First-principles data

## open-framework Si (Si24) (Cmcm)
r2SCAN results
bulk modulus: 85 GPa
experiment: bulk modulus 91 GPa (powder, synchrotron X-ray diffraction in a diamond anvil cell)

## Sb2S3 (R-3m)
PET-OMat-S+D3(BJ) (machine-learned potential) results
bulk modulus: 38 GPa
experiment: Sb2S3 (Pnma): bulk modulus 27.2 GPa (300 K, synchrotron powder XRD)

## Cd₂TiSiO₆ (Fm-3m, #225)
r²SCAN+D3(BJ) results
bulk modulus: 235 GPa

## PbCl2 (Fm-3m)
SevenNet-0 (machine-learned potential) results
bulk modulus: 33 GPa
experiment: PbCl2 (Pnma): bulk modulus 34 GPa (powder, high-pressure XRD equation of state)

## BaCaFe₂O₆ (P4/mmm, #123)
SevenNet-l3i5 (machine-learned potential) results
bulk modulus: 118 GPa

## Pb₇SeTe₆ (C2/m, #12)
PET-OMat-S (machine-learned potential) results
bulk modulus: 37 GPa

## rock-salt ZrN (Fm-3m)
PBE results
bulk modulus: 254 GPa
experiment: bulk modulus 216 GPa (single crystal, from measured single-crystal elastic constants)

## Na2Pd3Se4 (Fddd)
PET-OMAD-S (machine-learned potential) results
bulk modulus: 27 GPa

## HfGeO₄ (R-3m, #166)
CHGNet 0.3.0 (machine-learned potential) results
bulk modulus: 233 GPa
experiment: HfGeO4 (I41/a): bulk modulus 242 GPa

## TiCrN₂ (Imma, #74)
PET-OMat-S (machine-learned potential) results
bulk modulus: 215 GPa

## Ga2PSb (P-4m2), on the lattice of Ga2AsSb
PBEsol results
bulk modulus: 48 GPa

## MnZrO₃ (R3c, #161)
rigid-ion Morse (force field) results
bulk modulus: 177 GPa

## SiS₂ (P3₂21, #154)
LDA results
bulk modulus: 41 GPa

## PdSi (Pm-3m, #221)
PBE results
bulk modulus: 150 GPa

## IrAgO₃ (Fd-3m, #227)
MACE-MPA-0 (machine-learned potential) results
bulk modulus: 115 GPa

## Cd₂Zn₂S₃Se (P3m1, #156)
PBEsol results
bulk modulus: 65 GPa

## CsRbTiCl6 (F-43m)
SevenNet-l3i5 (machine-learned potential) results
bulk modulus: 10 GPa

## MgZn₂O₃ (P6₃mc, #186)
PBEsol results
bulk modulus: 136 GPa

## Ba₂SnPbO₆ (P4/mmm, #123)
MACE-MPA-0 (machine-learned potential) results
bulk modulus: 113 GPa

## Ir₄Pd₄GeSi₇ (Pm, #6)
PET-OMat-S (machine-learned potential) results
bulk modulus: 173 GPa

## KRbAu2 (Fm-3m)
PET-OMAD-S (machine-learned potential) results
bulk modulus: 18 GPa

## SrPbHf₂O₆ (Pmm2, #25)
MACE-MPA-0 (machine-learned potential) results
bulk modulus: 149 GPa

## Al₄TeSeS₂ (P3m1, #156)
PET-MAD-S 1.6+D3(BJ) (machine-learned potential) results
bulk modulus: 30 GPa

## Zr₅Al₂C₃ (R-3m, #166)
PET-OMAD-S (machine-learned potential) results
bulk modulus: 124 GPa